PBEsol+SOC predicts that NbIr (space group Cmmm) has a N(E) within ~0.2 eV of EF of 0.786 states/eV per atom. SCAN+rVV10 predicts that Bi2GeIn4S (space group I-42m, #121) has a ΔEf of -0.14 eV per atom. r²SCAN predicts that LaMnO6Sb (space group P312, #149) has a minimum optical phonon frequency ω_min at the Γ point (imaginary modes negative) of 120.4 1/cm. mTASK predicts that TaIrGe (space group F-43m) has a hole effective mass mh* harmonically averaged over directions of 0.607 m₀. PBEsol predicts that CaZnPH (space group R-3m) has a stiffness matrix element C13 of 29.05 GPa, a stiffness matrix element C33 of 111.7 GPa, a stiffness matrix element C44 of 48.05 GPa, a Poisson's ratio νH in the Hill approximation of 0.196, a longitudinal wave speed cL in a polycrystal of 6.134 km/s and a polycrystalline transverse sound velocity of 3.770 km/s. HSE06 gives Mg2Pb3S4Se (space group R3m, #160) a computed minimum direct energy gap of 1.974 eV. HSE06+D3(BJ) gives ZrS3 (space group P21/m) (-1.5% uniaxial strain along [010]) a minimum optical phonon frequency ω_min at the Γ point (imaginary modes negative) of 86.97 1/cm. HSE06 predicts that TaMo4N5 (space group Amm2) has a ΔEf of -0.46 eV per atom. r2SCAN-L predicts that AgO3Sb (space group C2/m, #12) has a V/N of 14.3 Å^3/atom. In the lab, AgO3Sb (Fd-3m) shows a volume of 13.44 Å³/atom (298 K, diffraction). mBEEF gives BBr2MgO3RbZn (space group R3, #146) an effective mass of electrons of 0.48 m₀. rSCAN gives AuIrSe2 (space group R-3m) (remark: doubtful: it includes the strain energy of another functional's geometry) a ΔEf of -0.27 eV per atom. r2SCAN+D3(BJ)-ATM gives ordered Sr1.5Ca0.5NF (space group R-3m, #166) an effective mass of electrons of 0.40 m₀.